Relaxed structures from a DFT study of Pt on Pb's site in Pb2ZrTiO6 (R3m)

They can include metastable forms and reference structures, such as a clean host or a free molecule. Learned potentials proposed many of the starting structures, and made any amorphous part.

A periodic cell (O36Pb11PtTi6Zr6, charge +2), relaxed in r2SCAN with forces of up to 0.28 eV/Å left:
60
Lattice="5.7339 -6.621 -4.7477 -2.867 8.2762 -4.7477 5.7339 6.621 4.7477" pbc="T T T"
O 4.022 2.493 -7.94
O 2.995 -0.068 -7.337
Ti 2.725 1.624 -6.292
O 5.615 -1.665 -5.365
O 4.503 1.047 -5.368
O 2.938 3.34 -5.382
O 7.185 5.85 -5.29
O 4.297 5.817 -5.247
O 1.391 5.973 -5.204
O 4.686 -4.438 -5.033
O 1.665 0.775 -4.988
Pb 5.615 3.307 -4.875
Zr 5.663 -0.034 -3.93
Zr 2.792 4.925 -3.928
Zr 8.523 5.055 -3.927
O 7.157 -1.011 -2.897
O 1.281 3.988 -2.895
O 4.336 3.969 -2.87
O 7.104 4.031 -2.873
O 4.215 9.046 -2.865
O 4.074 -0.744 -2.83
O 5.854 1.674 -2.816
O 3.037 6.616 -2.802
O 1.4 8.833 -2.742
Pb 5.942 -3.34 -2.563
Pb 2.949 1.673 -2.631
Pb 8.352 1.737 -2.65
Pb 5.516 6.615 -2.557
Pb -0.195 6.76 -2.576
O 7.029 8.839 -2.606
O 0.204 1.408 -2.369
Ti -0.082 3.458 -1.701
Ti 2.878 -1.717 -1.602
Ti 8.626 -1.646 -1.507
Ti 5.755 3.319 -1.528
Ti 2.852 8.264 -1.499
O 8.439 -0.02 -0.574
O 2.429 0.074 -0.63
O 7.32 2.596 -0.553
O 5.773 4.97 -0.602
O 4.426 2.389 -0.5
O 1.526 2.596 -0.499
O 4.439 7.495 -0.524
O 2.9 9.853 -0.523
Pb 5.527 10.045 -0.495
O 4.351 12.247 -0.505
Pt 0.57 0.931 -0.402
O 1.632 7.284 -0.425
Pb 8.387 5.028 -0.264
Pb 5.929 -0.151 -0.132
Pb 2.776 5.117 -0.1
Zr 8.674 1.589 0.818
Zr 3.082 1.677 0.882
Zr 5.706 6.604 0.9
O 7.106 5.412 1.834
O 4.15 5.639 1.809
O 4.251 10.466 1.936
O 2.792 3.261 2.028
O 8.692 3.254 2.062
Pb 5.802 3.44 2.24

A periodic cell (O78Pb25PtTi13Zr13, charge +2), relaxed in r2SCAN:
130
Lattice="11.4679 -3.3105 4.7477 8.6009 1.6552 -9.4954 2.867 8.2762 9.4954" pbc="T T T"
Ti 8.504 1.624 -6.298
O 10.248 1.034 -5.388
O 8.694 3.338 -5.373
O 13.118 0.665 -5.208
O 7.343 0.75 -5.14
Pb 11.339 3.235 -4.816
Zr 11.464 -0.01 -3.909
Zr 17.268 -0.046 -3.863
Zr 8.574 4.93 -3.883
O 15.617 -0.799 -2.923
O 17.322 1.739 -2.881
O 7.038 4.091 -2.864
O 12.891 -1.009 -2.794
O 5.772 1.711 -2.839
O 11.581 1.692 -2.837
O 10.049 3.947 -2.83
O 12.792 4.141 -2.778
O 18.501 -1.036 -2.606
Pb 8.572 1.649 -2.468
Pb 14.344 1.671 -2.478
Pb 11.37 6.73 -2.498
Ti 14.28 -1.655 -1.481
Ti 5.771 3.327 -1.491
Ti 17.197 3.28 -1.5
Ti 11.462 3.368 -1.513
O 14.282 -0.01 -0.568
O 2.402 0.07 -0.617
O 12.889 2.43 -0.551
O 15.794 2.394 -0.553
O 7.226 2.532 -0.551
O 17.077 4.966 -0.576
O 12.94 7.288 -0.56
O 10.017 7.437 -0.554
O 8.433 -0.036 -0.538
O 4.374 2.329 -0.529
O 10.113 2.277 -0.533
O 18.648 2.547 -0.535
O 11.367 4.88 -0.465
Pb 11.51 0.265 -0.382
Pb 5.875 -0.057 -0.087
Pb 17.137 -0.042 -0.074
Pb 8.625 5.043 -0.047
Pb 14.258 4.979 -0.043
Zr 3.044 1.693 0.931
Zr 8.586 1.678 0.886
Zr 14.343 1.669 0.878
Zr 17.156 6.599 0.868
Zr 11.437 6.76 0.865
O 1.122 0.949 1.549
O 12.719 0.748 1.828
O 9.975 0.509 1.939
O 15.773 0.654 1.908
O 6.995 0.867 1.85
O 20.071 3.345 1.906
O 8.696 3.374 1.927
O 14.363 3.378 1.899
O 7.203 5.633 1.888
O 12.888 5.638 1.879
O 18.643 5.63 1.874
O 9.944 5.765 1.879
O 15.621 5.775 1.887
O 4.27 0.556 1.983
O 2.94 3.331 2.018
O 11.639 8.325 2.056
Pb 8.444 -1.708 2.231
Pb 14.534 -1.641 2.179
Pb 11.455 3.622 2.204
Pb 5.819 3.414 2.328
Pb 17.264 3.354 2.296
Pb 14.237 8.288 2.259
Pb 8.458 8.362 2.287
O 11.663 -1.885 2.368
Ti 11.412 0.198 3.075
Ti 5.761 -0.002 3.278
Ti 8.604 4.995 3.269
Ti 14.336 4.969 3.251
Ti 20.067 4.98 3.254
O 7.366 -0.706 4.143
O 13.002 -0.684 4.218
O 5.7 1.641 4.207
O 11.335 1.637 4.185
O 17.126 1.621 4.195
O 12.964 4.032 4.202
O 18.658 4.049 4.195
O 7.229 4.071 4.214
O 15.768 4.138 4.206
O 4.374 4.291 4.236
O 10.103 4.281 4.217
O 8.523 6.642 4.184
O 14.231 6.61 4.176
O 19.932 6.606 4.173
Pt 12.021 -2.341 4.329
O 10.417 -1.101 4.439
Pb 8.51 1.673 4.712
Pb 14.363 1.829 4.694
Pb 5.644 6.615 4.67
Pb 11.418 6.643 4.71
Pb 17.213 6.683 4.708
Zr 5.682 3.3 5.645
Zr 11.444 3.306 5.619
Zr 17.206 3.33 5.633
Zr 8.585 8.236 5.647
O 7.192 2.329 6.616
O 12.963 2.35 6.604
O 15.653 2.446 6.601
O 4.254 7.098 6.557
O 12.759 7.518 6.644
O 9.889 2.551 6.658
O 5.919 5.036 6.695
O 11.652 5.038 6.673
O 17.333 5.025 6.711
O 10.036 7.249 6.666
O 6.948 7.573 6.671
Pb 11.506 -0.009 6.992
Pb 8.549 4.884 7.039
Pb 14.208 4.982 7.048
Ti 14.32 1.66 8.018
Ti 5.669 6.562 7.962
Ti 11.447 6.599 8.018
O 14.274 3.348 8.898
O 18.753 5.932 8.924
O 12.948 0.848 9.011
O 10.076 5.7 8.958
O 12.975 5.909 8.994
O 7.148 5.962 8.992
O 15.878 5.737 9.09
Pb 11.421 3.237 9.444
Zr 14.31 4.961 10.388
O 12.776 4.023 11.355
O 8.826 6.675 11.402

A periodic cell (O36Pb11PtTi6Zr6, charge +4, atomic moments summing to 1.8 μB), relaxed in r2SCAN with forces of up to 0.15 eV/Å left:
60
Lattice="5.7339 -6.621 -4.7477 -2.867 8.2762 -4.7477 5.7339 6.621 4.7477" pbc="T T T"
O 4.167 2.349 -7.661
Ti 2.862 1.533 -6.135
O 2.782 3.44 -5.523
O 5.763 -1.62 -5.449
O 1.459 5.805 -5.29
O 4.279 5.78 -5.279
O 7.097 5.724 -5.216
O 4.126 0.825 -5.018
Pb 5.945 3.434 -4.974
Pt 5.736 -5.019 -4.043
Zr 5.8 -0.005 -3.951
Zr 2.955 4.894 -3.837
Zr 8.618 5.116 -3.849
O 1.304 4.016 -2.963
O 4.405 -1.28 -2.915
O 7.138 -1.196 -2.855
O 1.656 -0.849 -2.892
O 7.051 4.017 -2.925
O 7.267 9.026 -2.937
O 4.37 3.976 -2.834
O 2.739 6.603 -2.774
O 1.5 8.963 -2.822
O 4.205 8.958 -2.785
O 5.627 1.54 -2.65
Pb 8.736 1.742 -2.633
Pb 0.3 6.664 -2.563
Pb 3.148 1.618 -2.533
O 8.431 6.622 -2.536
Pb 5.817 6.553 -2.42
Pb 5.757 -2.886 -2.205
Ti -0.009 3.445 -1.759
Ti 2.758 -1.652 -1.507
Ti 8.725 -1.594 -1.496
Ti 5.808 3.322 -1.543
Ti 2.939 8.262 -1.443
O 3.107 0.014 -0.655
O 8.506 0.005 -0.605
O 7.223 2.565 -0.552
O 5.777 5.014 -0.586
O 4.316 2.59 -0.483
O 1.404 7.481 -0.489
O 7.028 7.678 -0.473
O 2.811 9.937 -0.539
O 4.321 12.456 -0.452
O 1.324 2.457 -0.448
O 10.125 2.492 -0.382
O 4.227 7.409 -0.433
Pb 5.856 9.941 -0.324
Pb 5.692 -0.087 -0.123
Pb 3.023 4.886 -0.074
Pb 8.657 4.869 -0.096
Zr 3.029 1.64 0.826
Zr 8.406 1.615 0.825
Zr 5.779 6.646 0.961
O 4.203 5.679 1.893
O 2.929 3.27 1.978
O 8.481 3.258 2.013
O 5.558 8.343 1.993
O 4.219 10.625 1.996
Pb 5.721 3.268 2.329

A periodic cell (O36Pb11PtTi6Zr6), relaxed in r2SCAN with forces of up to 0.26 eV/Å left:
60
Lattice="5.7339 -6.621 -4.7477 -2.867 8.2762 -4.7477 5.7339 6.621 4.7477" pbc="T T T"
O 4.272 2.407 -7.441
Ti 2.907 1.745 -6.316
O 7.126 5.564 -5.282
O 1.443 5.673 -5.286
O 5.866 -1.706 -5.24
O 4.244 0.687 -5.237
Pb 0.139 3.565 -5.179
O 4.376 5.693 -5.241
O 4.581 -4.231 -5.061
Pb 2.84 -1.382 -5.071
O 2.834 3.199 -5.144
Pb 5.805 3.455 -4.87
Zr 5.708 0.025 -3.89
Zr 2.897 5.005 -3.881
Zr 8.672 5.08 -3.938
Pb 8.297 1.929 -2.887
O 1.34 4.046 -2.875
O 7.085 4.065 -2.869
O 4.339 -1.026 -2.799
O 7.33 -0.88 -2.805
O 5.758 1.7 -2.808
O 2.753 6.674 -2.782
O 1.457 9.024 -2.848
O 4.213 9.029 -2.844
O 4.298 4.002 -2.724
O 8.472 6.613 -2.697
Pb 6.014 6.829 -2.667
Pb 5.472 -3.178 -2.599
O 0.186 1.597 -2.615
Pb 2.805 1.844 -2.573
O 7.09 9.005 -2.572
Pb 0.165 6.868 -2.497
Ti 8.534 -1.761 -1.551
Ti 2.789 -1.576 -1.578
Ti 0.013 3.419 -1.606
Ti 5.71 3.325 -1.474
Ti 2.966 8.284 -1.526
O 7.26 2.408 -0.604
O 1.671 2.675 -0.589
O 2.978 -0.047 -0.51
O 7.224 7.309 -0.452
O 1.427 7.441 -0.522
O 4.28 7.438 -0.45
O 2.847 9.85 -0.48
O 4.387 12.321 -0.521
O 4.462 2.36 -0.436
O 5.777 4.858 -0.415
O 8.793 -0.219 -0.321
Pb 2.704 4.912 -0.178
Pb 5.57 0.166 -0.117
Zr 2.735 1.624 0.811
Zr 8.598 1.674 0.795
Zr 5.755 6.611 0.767
O 2.995 3.396 1.872
O 7.336 5.67 1.871
O 8.718 3.253 2.024
O 4.293 10.608 2.036
O 4.426 5.641 2.12
Pb 5.566 3.348 2.217
Pt 4.569 7.275 3.354

A periodic cell (O36Pb11PtTi6Zr6, charge +3, atomic moments summing to 0.9 μB), relaxed in r2SCAN with forces of up to 0.11 eV/Å left:
60
Lattice="5.7339 -6.621 -4.7477 -2.867 8.2762 -4.7477 5.7339 6.621 4.7477" pbc="T T T"
O 4.188 2.328 -7.769
O 2.966 -0.011 -7.336
Ti 2.828 1.606 -6.202
O 3.129 3.455 -5.476
O 5.852 -1.587 -5.443
O 1.54 5.724 -5.367
O 4.394 0.962 -5.264
O 7.112 5.717 -5.272
O 4.43 -4.068 -5.171
O 4.293 5.965 -5.222
O 1.519 0.994 -5.125
Pb 5.709 3.374 -4.957
Pt 5.749 -5.003 -4.074
Zr 5.69 0.022 -3.939
Zr 8.557 5.095 -3.919
Zr 2.884 4.915 -3.85
O 4.473 -1.287 -2.896
O 7.198 -1.012 -2.865
O 1.662 -0.769 -2.869
O 7.222 3.979 -2.889
O 4.514 4.167 -2.858
O 4.208 9.038 -2.867
O 1.473 3.958 -2.835
O 2.878 6.679 -2.807
O 7.262 9.05 -2.811
O 8.236 -3.387 -2.743
O 5.8 1.656 -2.716
Pb 8.35 1.779 -2.654
O 1.482 9.068 -2.709
Pb 2.553 1.508 -2.583
Pb -0.219 6.626 -2.579
Pb 5.621 6.52 -2.489
Pb 6.001 -2.917 -2.251
Ti -0.001 3.444 -1.734
Ti 2.85 -1.693 -1.522
Ti 8.752 -1.546 -1.494
Ti 5.729 3.296 -1.53
Ti 2.844 8.223 -1.478
O 3.1 -0.018 -0.593
O 8.579 0.044 -0.609
O 7.242 2.558 -0.558
O 5.946 5.025 -0.592
O 4.4 7.441 -0.572
O 1.42 2.439 -0.548
O 3.055 9.925 -0.546
O 4.414 12.437 -0.463
O 4.38 2.661 -0.388
O 1.592 7.463 -0.332
Pb 5.571 9.825 -0.257
Pb 8.448 4.841 -0.154
Pb 5.79 -0.128 -0.109
Pb 2.721 4.924 -0.105
Zr 3.05 1.614 0.768
Zr 8.534 1.606 0.836
Zr 5.677 6.578 0.904
O 4.203 5.573 1.837
O 8.378 3.348 1.916
O 5.764 8.344 1.901
O 4.441 10.745 1.864
Pb 5.885 3.171 2.262

A periodic cell (O78Pb25PtTi13Zr13, charge +3, atomic moments summing to 0.9 μB), relaxed in r2SCAN:
130
Lattice="11.4679 -3.3105 4.7477 8.6009 1.6552 -9.4954 2.867 8.2762 9.4954" pbc="T T T"
O 9.88 2.343 -7.773
Ti 8.586 1.587 -6.198
O 8.857 3.512 -5.504
O 15.806 0.789 -5.374
O 12.94 0.902 -5.272
O 10.061 0.952 -5.249
O 7.18 1.101 -5.122
Pb 11.483 3.292 -4.821
Zr 11.497 0.016 -3.867
Zr 17.093 -0.033 -3.87
Zr 8.621 4.97 -3.806
O 15.69 -0.986 -2.87
O 16.989 1.747 -2.895
O 7.176 3.946 -2.89
O 10.238 4.211 -2.894
O 13.005 -0.807 -2.806
O 18.704 -0.816 -2.808
O 5.545 1.763 -2.788
O 11.441 1.757 -2.813
O 12.972 4.004 -2.825
Pb 14.26 1.621 -2.468
Pb 8.631 1.599 -2.448
Pb 11.522 6.581 -2.416
Ti 14.327 -1.645 -1.471
Ti 5.764 3.308 -1.503
Ti 11.498 3.31 -1.478
Ti 17.173 3.278 -1.52
O 8.758 0.016 -0.555
O 14.455 0.015 -0.556
O 18.603 2.336 -0.585
O 7.142 2.42 -0.571
O 15.759 2.598 -0.568
O 11.603 4.994 -0.57
O 3.087 0.031 -0.541
O 12.895 2.457 -0.523
O 10.016 2.62 -0.527
O 9.953 7.347 -0.511
O 12.919 7.492 -0.526
O 4.268 2.709 -0.434
Pb 11.459 -0.113 -0.169
Pb 5.837 -0.096 -0.112
Pb 17.204 0.015 -0.065
Pb 14.191 5.032 -0.088
Pb 8.678 4.984 -0.042
Zr 3.007 1.66 0.8
Zr 17.182 6.578 0.836
Zr 8.626 1.668 0.863
Zr 14.386 1.696 0.868
Zr 11.466 6.808 0.897
O 11.362 -1.517 1.828
O 7.096 0.752 1.831
O 12.986 5.789 1.843
O 12.941 0.664 1.872
O 10.172 0.899 1.938
O 15.96 0.943 1.889
O 8.447 3.422 1.906
O 14.253 3.421 1.926
O 19.898 3.409 1.917
O 10.077 5.609 1.882
O 15.694 5.75 1.908
O 7.375 5.929 1.894
O 18.766 5.899 1.889
O 4.368 0.926 2.013
Pb 8.531 -1.826 2.231
Pb 14.283 -1.772 2.209
Pb 11.526 3.579 2.186
O 11.364 8.305 2.189
Pb 5.909 3.245 2.272
Pb 17.26 3.27 2.306
Pb 8.492 8.205 2.279
Pb 14.478 8.22 2.303
Ti 11.539 0.196 3.042
Ti 5.767 0.001 3.239
Ti 14.37 4.975 3.228
Ti 8.639 4.978 3.279
Ti 20.096 4.985 3.295
O 12.854 -0.94 4.128
O 5.973 1.66 4.205
O 11.702 1.669 4.157
O 17.369 1.698 4.156
O 4.232 4.026 4.208
O 15.707 4.104 4.232
O 7.125 4.304 4.183
O 12.836 4.296 4.184
O 18.567 4.283 4.223
O 20.069 6.648 4.17
O 8.78 6.666 4.189
O 14.388 6.678 4.154
O 10.127 -0.779 4.278
O 9.963 4.042 4.255
Pb 14.33 1.671 4.633
Pb 8.573 1.591 4.652
Pb 17.193 6.494 4.683
Pb 5.78 6.633 4.716
Pb 11.492 6.617 4.698
Pt 11.446 -1.714 5.372
Zr 5.768 3.318 5.621
Zr 11.543 3.339 5.574
Zr 17.222 3.272 5.627
Zr 8.617 8.314 5.653
O 10.358 1.951 6.634
O 15.78 2.196 6.614
O 7.516 2.634 6.557
O 13.141 2.637 6.614
O 5.647 5.072 6.635
O 7.16 7.31 6.627
O 12.88 7.325 6.622
O 13.849 0.064 6.666
O 11.333 5.046 6.66
O 17.095 5.026 6.665
O 4.488 7.549 6.671
O 10.184 7.544 6.684
Pb 8.539 5.021 7.002
Pb 14.349 5.019 7.051
Pb 11.66 0.288 7.291
Ti 14.461 1.745 7.998
Ti 11.474 6.606 7.988
Ti 5.718 6.657 8.028
O 8.799 3.298 8.888
O 14.54 3.337 8.946
O 7.151 5.727 8.906
O 12.894 5.73 8.929
O 18.613 5.725 8.942
O 12.808 1.115 8.952
O 15.741 5.922 9.003
O 10.014 5.957 8.988
Pb 11.458 3.325 9.457
Zr 14.33 4.968 10.436
O 8.481 6.736 11.345
O 12.841 4.008 11.394

A periodic cell (O36Pb11PtTi6Zr6, charge +4, net moment 2 μB), relaxed in HSE06 with forces of up to 0.19 eV/Å left:
60
Lattice="5.7339 -6.621 -4.7477 -2.867 8.2762 -4.7477 5.7339 6.621 4.7477" pbc="T T T"
O 3.998 2.395 -7.841
Ti 2.706 1.705 -6.172
O 4.528 0.898 -5.604
O 1.531 5.92 -5.452
O 5.585 -1.631 -5.345
O 4.36 5.682 -5.303
O 7.145 5.81 -5.292
O 2.779 3.18 -5.102
Pb 5.662 3.321 -4.87
Pb -0.016 3.423 -4.774
Pt -1.641 7.463 -4.197
Zr 5.737 0.033 -3.862
Zr 8.491 4.775 -3.933
Zr 2.934 5.071 -3.927
O 4.104 -0.783 -2.955
O 5.775 1.756 -2.89
O 0.277 1.92 -2.922
O 6.927 4.183 -2.85
O 1.063 4.783 -2.938
O 8.609 6.688 -2.936
O 3.112 6.765 -2.862
O 1.11 8.596 -2.853
O 4.055 9.238 -2.897
O 7.098 -1.011 -2.836
O 4.155 3.979 -2.751
O 7.043 8.934 -2.564
Pb 5.976 -3.094 -2.531
Pb 2.864 1.811 -2.54
Pb 5.747 6.572 -2.459
Pb 8.532 1.663 -2.411
Pb 0.341 6.651 -2.196
Ti 3.031 -1.744 -1.762
Ti 5.736 3.333 -1.471
Ti 3.053 8.298 -1.534
Ti 8.731 -1.627 -1.448
Ti -0.09 3.264 -1.442
O 2.578 -0.068 -0.593
O 7.192 2.566 -0.584
O 1.535 2.694 -0.623
O 4.435 7.62 -0.558
O 2.693 9.879 -0.582
O 8.426 -0.025 -0.484
O 4.407 2.316 -0.464
O 10.09 2.425 -0.49
O 5.617 4.945 -0.509
O 1.607 7.224 -0.538
O 7.349 7.236 -0.464
O 4.311 12.434 -0.471
Pb 8.554 4.96 -0.222
Pb 5.869 0.066 -0.121
Pb 2.913 5.031 -0.076
Zr 2.898 1.761 0.763
Zr 8.717 1.57 0.899
Zr 5.762 6.674 0.964
O 2.905 3.327 1.934
O 8.582 3.368 1.904
O 7.134 5.582 1.864
O 4.153 5.838 1.912
O 4.181 10.523 1.921
Pb 5.838 3.467 2.151

A periodic cell (O36Pb11PtTi6Zr6, charge +3, net moment 1 μB), relaxed in HSE06 with forces of up to 0.14 eV/Å left:
60
Lattice="5.7339 -6.621 -4.7477 -2.867 8.2762 -4.7477 5.7339 6.621 4.7477" pbc="T T T"
O 4.038 2.467 -7.729
Ti 2.752 1.75 -6.221
O 4.512 0.861 -5.545
O 1.519 5.897 -5.442
O 5.582 -1.644 -5.343
O 4.359 5.679 -5.314
O 7.141 5.813 -5.303
O 2.789 3.201 -5.133
Pb 5.66 3.322 -4.848
Pb -0.005 3.441 -4.785
Pt -1.58 7.436 -4.144
Zr 5.729 0.018 -3.861
Zr 8.505 4.794 -3.95
Zr 2.937 5.081 -3.926
O 7.119 -1.013 -2.851
O 4.11 -0.799 -2.939
O 5.778 1.744 -2.886
O 0.268 1.917 -2.925
O 6.939 4.173 -2.866
O 1.075 4.777 -2.929
O 8.62 6.69 -2.922
O 3.132 6.759 -2.87
O 1.187 8.61 -2.858
O 4.054 9.24 -2.901
O 4.162 3.964 -2.769
O 7.026 8.941 -2.577
Pb 5.97 -3.126 -2.539
Pb 2.872 1.803 -2.498
Pb 8.516 1.69 -2.422
Pb 5.78 6.595 -2.445
Pb 0.302 6.66 -2.211
Ti 3.01 -1.769 -1.738
Ti 8.716 -1.615 -1.458
Ti 5.713 3.321 -1.459
Ti 3.036 8.3 -1.548
Ti -0.091 3.265 -1.448
O 2.608 -0.088 -0.571
O 7.178 2.55 -0.59
O 1.529 2.692 -0.636
O 1.591 7.211 -0.562
O 4.426 7.614 -0.566
O 2.688 9.869 -0.577
O 8.426 -0.024 -0.497
O 4.38 2.315 -0.475
O 10.081 2.418 -0.506
O 5.622 4.943 -0.518
O 7.348 7.249 -0.498
O 4.324 12.373 -0.513
Pb 8.547 5.021 -0.213
Pb 5.819 0.103 -0.101
Pb 2.904 5.006 -0.067
Zr 2.823 1.711 0.828
Zr 8.71 1.574 0.883
Zr 5.765 6.693 0.943
O 2.893 3.334 1.92
O 8.579 3.367 1.894
O 7.143 5.602 1.85
O 4.166 5.834 1.902
O 4.185 10.525 1.909
Pb 5.83 3.498 2.174

A periodic cell (O36Pb11PtTi6Zr6, charge +2), relaxed in HSE06 with forces of up to 0.22 eV/Å left:
60
Lattice="5.7339 -6.621 -4.7477 -2.867 8.2762 -4.7477 5.7339 6.621 4.7477" pbc="T T T"
O 4.258 2.395 -7.538
Ti 2.815 1.694 -6.174
O 5.659 -1.56 -5.477
O 1.464 5.779 -5.426
O 4.314 5.793 -5.342
O 7.156 5.796 -5.311
O 2.811 3.283 -5.24
O 4.166 0.926 -5.147
Pb 5.681 3.231 -4.826
Zr 2.981 4.964 -4.013
Zr 5.644 0.047 -3.931
Zr 8.529 4.903 -3.871
Pt -1.327 7.382 -3.947
O 1.21 4.349 -2.973
O 4.173 -0.917 -2.905
O 7.144 -0.942 -2.941
O 5.827 1.741 -2.9
O 0.146 1.813 -2.869
O 4.323 4.043 -2.861
O 2.604 6.71 -2.921
O 4.234 8.936 -2.899
O 1.573 9.18 -2.899
O 7.059 4.101 -2.816
O 8.7 6.647 -2.755
O 7.108 8.94 -2.695
Pb 5.991 -3.107 -2.581
Pb 2.728 1.68 -2.421
Pb 8.394 1.741 -2.437
Pb 0.518 6.332 -2.379
Pb 5.768 6.816 -2.441
Ti 3.013 -1.79 -1.693
Ti 2.933 8.411 -1.583
Ti 8.708 -1.589 -1.455
Ti -0.091 3.195 -1.508
Ti 5.685 3.364 -1.486
O 1.314 7.454 -0.702
O 8.504 0.009 -0.57
O 4.298 2.426 -0.59
O 7.116 2.465 -0.565
O 1.45 2.634 -0.6
O 7.158 7.322 -0.551
O 4.255 7.446 -0.592
O 2.851 9.911 -0.559
O 2.824 -0.056 -0.509
O 10.039 2.527 -0.493
O 5.691 4.91 -0.482
O 4.37 12.418 -0.446
Pb 8.448 5.065 -0.185
Pb 5.774 0.17 -0.111
Pb 5.681 10.028 -0.059
Pb 2.856 5.005 -0.016
Zr 8.739 1.598 0.867
Zr 2.916 1.708 0.859
Zr 5.69 6.665 0.902
O 8.481 3.346 1.93
O 2.82 3.414 1.872
O 4.183 5.718 1.884
O 7.17 5.693 1.853
O 4.267 10.557 1.856
Pb 5.739 3.536 2.226

A periodic cell (O36Pb11PtTi6Zr6), relaxed in HSE06:
60
Lattice="5.7339 -6.621 -4.7477 -2.867 8.2762 -4.7477 5.7339 6.621 4.7477" pbc="T T T"
O 4.099 2.491 -7.666
Ti 2.845 1.696 -6.214
O 5.791 -1.682 -5.289
O 4.326 0.854 -5.336
O 2.907 3.292 -5.297
O 7.072 5.701 -5.316
O 1.36 5.817 -5.286
O 4.28 5.782 -5.35
Pb 5.728 3.311 -4.79
Pb 0.015 3.353 -4.757
Pt -1.647 7.552 -4.21
Zr 5.672 0.02 -3.908
Zr 8.572 4.944 -3.897
Zr 2.938 4.988 -3.903
O 4.18 -0.89 -2.872
O 7.185 -0.915 -2.891
O 5.83 1.722 -2.865
O 4.407 4.04 -2.889
O 7.138 4.039 -2.86
O 1.406 4.105 -2.906
O 2.893 6.703 -2.856
O 8.518 6.738 -2.883
O 1.45 9.006 -2.856
O 4.19 9.062 -2.927
O 7.056 9.007 -2.624
Pb 5.979 -3.252 -2.529
Pb 2.63 1.747 -2.485
Pb 5.79 6.827 -2.455
Pb 8.359 1.715 -2.448
Pb 0.321 6.486 -2.416
Ti 2.993 -1.723 -1.65
Ti 8.658 -1.618 -1.467
Ti -0.066 3.272 -1.46
Ti 5.673 3.337 -1.481
Ti 2.902 8.328 -1.496
O 2.704 0.012 -0.652
O 7.143 2.483 -0.569
O 1.472 2.595 -0.6
O 5.75 4.941 -0.559
O 4.374 7.524 -0.59
O 2.906 9.94 -0.577
O 4.221 12.491 -0.604
O 8.49 -0.024 -0.539
O 4.32 2.464 -0.534
O 10.035 2.527 -0.517
O 7.251 7.356 -0.504
O 1.537 7.451 -0.506
Pb 8.415 5.05 -0.14
Pb 5.849 0.09 -0.029
Pb 2.732 4.936 -0.031
Zr 2.887 1.64 0.829
Zr 8.719 1.636 0.879
Zr 5.653 6.633 0.899
O 7.18 5.665 1.783
O 2.731 3.358 1.856
O 8.509 3.383 1.918
O 4.188 5.675 1.891
O 5.825 8.386 1.88
O 4.393 10.733 1.864
Pb 5.797 3.456 2.245

A periodic cell (O36Pb11PtTi6Zr6, charge +1, net moment 1 μB), relaxed in HSE06 with forces of up to 0.11 eV/Å left:
60
Lattice="5.7339 -6.621 -4.7477 -2.867 8.2762 -4.7477 5.7339 6.621 4.7477" pbc="T T T"
O 4.162 2.452 -7.621
Ti 2.832 1.698 -6.2
O 5.723 -1.626 -5.387
O 1.424 5.794 -5.377
O 4.287 0.89 -5.283
O 2.872 3.278 -5.259
O 4.302 5.783 -5.333
O 7.124 5.758 -5.328
Pb 5.661 3.251 -4.803
Pb -0.024 3.399 -4.769
Pt -1.492 7.465 -4.087
Zr 5.672 0.037 -3.918
Zr 8.528 4.917 -3.888
Zr 2.94 4.981 -3.939
O 4.17 -0.896 -2.904
O 7.157 -0.945 -2.903
O 5.804 1.737 -2.889
O 0.125 1.795 -2.874
O 4.346 4.04 -2.862
O 1.277 4.262 -2.929
O 2.738 6.706 -2.886
O 4.209 8.995 -2.913
O 1.5 9.082 -2.871
O 7.078 4.075 -2.835
O 8.595 6.692 -2.832
O 7.077 8.975 -2.651
Pb 5.967 -3.153 -2.534
Pb 2.705 1.691 -2.44
Pb 8.424 1.76 -2.428
Pb 0.418 6.421 -2.377
Pb 5.786 6.827 -2.446
Ti 2.996 -1.758 -1.682
Ti 8.669 -1.599 -1.461
Ti -0.062 3.24 -1.487
Ti 5.681 3.35 -1.481
Ti 2.922 8.37 -1.544
O 2.77 -0.023 -0.588
O 8.503 -0.009 -0.552
O 4.314 2.433 -0.559
O 7.139 2.474 -0.572
O 1.465 2.608 -0.608
O 1.451 7.411 -0.603
O 4.321 7.485 -0.593
O 2.867 9.918 -0.57
O 10.037 2.518 -0.516
O 5.713 4.919 -0.513
O 7.22 7.328 -0.526
O 4.301 12.442 -0.534
Pb 8.446 5.049 -0.161
Pb 5.795 0.128 -0.061
Pb 2.817 4.996 -0.025
Zr 8.725 1.617 0.872
Zr 2.899 1.687 0.853
Zr 5.685 6.654 0.897
O 7.177 5.679 1.83
O 2.792 3.39 1.868
O 8.508 3.37 1.905
O 4.182 5.714 1.879
O 4.297 10.622 1.859
Pb 5.738 3.507 2.244
